Calculated properties

When HfSSe in P-3m1 is calculated with LDA+SOC, the theoretical E$_g$ is 0.43 eV.
We ran evGW0@PBEsol on TeO3 in R-3c and found that its theoretical E$_g$ is 3.32 eV. Measurements on it find an optical gap of 3.1 eV (at an unstated temperature, by diffuse reflectance).
When rhombohedral Ti$_3$C$_2$ in R3m, rhombohedral is calculated with PET-OMAD-S (machine-learned potential), the E$_{form}$ is -0.80 eV/atom.
We ran DFT-PBEsol on ZnSb2 in Pna21 and found that its volume per atom is 30.5 Å³/atom.
We ran HSE06+D3 on trigonal Hf$_2$TiS$_6$ in P$\bar{3}$m1, trigonal (under biaxial strain of -2% in the (0001) plane) and found that its theoretical E$_g$ is 1.06 eV.
We ran DFT-PBEsol on tetragonal ZrVPb in I4/mmm, tetragonal (cell parameters taken from ZrVSb) and found that its DOS near E$_F$ (about ±0.2 eV) is 0.692 states/eV per atom.
When rhombohedral TiO$_2$ in R3m, rhombohedral is calculated with r2SCAN+D3(BJ), the wavenumber of the lowest-lying optical phonon at the Brillouin zone centre (negative if imaginary) is -262.9 cm^-1.
We ran DFT-PBEsol on ZrTi2Ru3 in P4/mmm and found that its wavenumber of the lowest-lying optical phonon at the Brillouin zone centre (negative if imaginary) is 99.71 cm^-1.
When tetragonal Sc$_4$TiN$_4$ in I4/m, tetragonal is calculated with DFT-r2SCAN, the unit-cell edge length a is 7.016 angstrom, the cell parameter along the c axis is 4.500 angstrom, the calculated density is 4.254 g/cm³ and the mean nearest-neighbor separation is 2.129 angstrom.
We ran HISS on PtCuZn in I4mm and found that its volume per atom is 13.4 Å³/atom.
When tetragonal SrMgSb in I4/mmm, tetragonal (cell parameters taken from CaMgSb) is calculated with TM, the theoretical E$_g$ is 0.00 eV.
When tetragonal AgHg$_2$InS$_4$ in I$\bar{4}$2m, tetragonal (uniaxial [001] strain of +1%) is calculated with DFT (LDA) (remark: without LO-TO splitting), the maximum zone-center phonon frequency (no LO-TO splitting) is 314 cm^-1.
We ran DFT-PBEsol on tetragonal MgCdRh$_2$N$_2$ in P4/mmm, tetragonal and found that its DOS near E$_F$ (about ±0.2 eV) is 0.491 states/eV per atom, its G$_H$ is 53.05 GPa, its E$_{VRH}$ is 142.3 GPa, its C$_{11}$ is 173.1 GPa, its C$_{12}$ is 73.24 GPa and its C$_{13}$ is 109.5 GPa.
We ran vdW-DF3-opt1 on monoclinic Li$_2$CdSnS$_3$Se in Cm, monoclinic and found that its theoretical smallest valence-to-conduction band gap at the same k-point is 1.492 eV.
We ran DFT-HSE06 on cubic Fr$_2$KLaI$_6$ in Fm$\bar{3}$m, cubic and found that its theoretical E$_g$ is 4.43 eV.
We ran DFT-HSE06 on Ge3Sn2S3Se2 in R3m (at 2 GPa) and found that its volume per atom is 22.5 Å³/atom.
When trigonal In$_2$Al$_2$PSb$_3$ in P3m1, trigonal is calculated with DFT-HSE06, the volume per atom is 29.7 Å³/atom.
When rhombohedral In$_3$GaSe$_4$ in R3m, rhombohedral is calculated with r2SCAN+D3(BJ), the volume per atom is 28.3 Å³/atom.
We ran DFT-PBEsol on orthorhombic MgTiO$_3$ in Cmcm, orthorhombic and found that its harmonic mean of the directional hole effective masses is 0.757 m0, its G$_H$ is 70.42 GPa, its E$_{VRH}$ is 186.8 GPa, its VRH Poisson's ratio is 0.326 and its longitudinal sound velocity v$_l$ (polycrystalline) is 8.100 km s⁻¹. Measurements on MgTiO3 (ilmenite structure, R-3) find a longitudinal speed of sound of 8.38 km/s (polycrystal).
We ran DFT-PBEsol on tetragonal Hg$_4$SnSe$_5$ in I4/mmm, tetragonal and found that its volume per atom is 23.3 Å³/atom.
When trigonal Pt$_3$Pd$_2$ in P$\bar{3}$m1, trigonal is calculated with SevenNet-l3i5 (machine-learned potential), the volume per atom is 15.6 Å³/atom.
We ran PET-OMat-S (machine-learned potential) on tetragonal FeZn$_3$Te$_4$ in P$\bar{4}$2m, tetragonal and found that its E$_{form}$ is -0.28 eV/atom.
We ran DFT-r2SCAN on tetragonal Cs$_2$ZnF$_5$ in P4/mmm, tetragonal (under biaxial strain of -1% in the (001) plane) and found that its ε$_⊥$ (normal to the (001) plane) is 0.751 %.
We ran MACE-MPA-0 (machine-learned potential) on cubic NbV$_4$W in F$\bar{4}$3m, cubic (remark: without LO-TO splitting) and found that its maximum zone-center phonon frequency (no LO-TO splitting) is 262 cm^-1.